Formula; Symmetry; Case; Method; Remark; Result; observed
Cd3Ni4Si3; Pm; (100)-plane biaxial strain: +2.4%, cell clamped out of plane; SevenNet-l3i5 (machine-learned potential); -; "strain-induced change in total energy 13.72 meV atom⁻¹; avg. in-plane stress (+ = tension) 5.725 GPa"; -
MoS2; -; freestanding sheet, in the MoSe2 lattice; DFT-PBEsol; -; calculated energy gap 0.9 eV; -
MgSbF5; P21/c; +1.6% biaxial strain in the (010) plane, other dimensions held; PET-MAD-S 1.6 (machine-learned potential); -; "strain-induced change in total energy 2.149 meV atom⁻¹; avg. in-plane stress (+ = tension) 1.540 GPa"; -
Al3CuNiRu3; Amm2; (001)-plane biaxial strain: +1%, cell clamped out of plane; MACE-MPA-0 (machine-learned potential); -; "strain-induced change in total energy 3.323 meV atom⁻¹; avg. in-plane stress (+ = tension) 3.939 GPa"; -
MgO2Zn; P3m1; -; DFT (LDA); -; ΔH_f -2.4 eV atom⁻¹; -
fluorite-type CoSi2; -; applied [001]–[110] shear of +1.5%; DFT-PBEsol; -; "mean density of states in a window of roughly ±0.2 eV centred on E_F 0.353 states/eV per atom; ⟨v_F⟩ 7.300 10⁵ m/s"; -
fluorite-type O2Si; -; -; DFT-PBEsol; -; energy relative to the P1 phase 1086 meV atom⁻¹; -
GeHfO4; Pmmn; -; AM05; doubtful: it includes the strain energy of another functional's geometry; ΔH_f -2.4 eV atom⁻¹; -
Al2Ga4N3Sb3; Cm; -; PET-MAD-S 1.6 (machine-learned potential); without LO-TO splitting; highest phonon wavenumber at q = 0 (without LO–TO splitting) 828 cm-1; -
CdSe3Zn2; P3m1; P3m1 ordering, 17% unlike pairs; DFT-PBEsol; -; calculated energy gap 0.8 eV; -
MoS2Se2W; Cm; (100)-plane biaxial strain: -0.5%; PET-MAD-S 1.6+D3(BJ) (machine-learned potential); -; cell volume per atom 19 Å³/atom; -
24R-SiC; R3m; -; GFN1-xTB (tight binding); -; calculated smallest valence-to-conduction band gap at the same k-point 2.821 eV; SiC (3C, F-43m): smallest direct gap = 6.0 eV (298 K)
Pt5Ta3W2; P4/mmm; -; MACE-MPA-0 (machine-learned potential); without LO-TO splitting; highest phonon wavenumber at q = 0 (without LO–TO splitting) 160 cm-1; -
ζ-Nb2O5; -; -; DFT-PBE; -; calculated energy gap 2.7 eV; Nb2O5 (amorphous): band gap = 3.4 eV
Ga2SeTe; P-6m2; under 4 GPa; DFT (LDA); -; lowest Γ-point phonon frequency excluding acoustic modes (imaginary reported as negative) 26.26 cm-1; -
WZ AsGa; -; under 2 GPa; DFT-r2SCAN; -; "a 3.959 Å; c-axis lattice parameter 6.531 Å; density ρ 5.420 g/cm^3; mean nearest-neighbour distance 2.430 Å; mean As-site bond distance (CN = 4) 2.433 Å"; "AsGa (P63mc) at ambient pressure: a = 3.989, c = 6.564 Å (powder); AsGa (zincblende, F-43m) at ambient pressure: density = 5.316 g/cm³ (300 K)"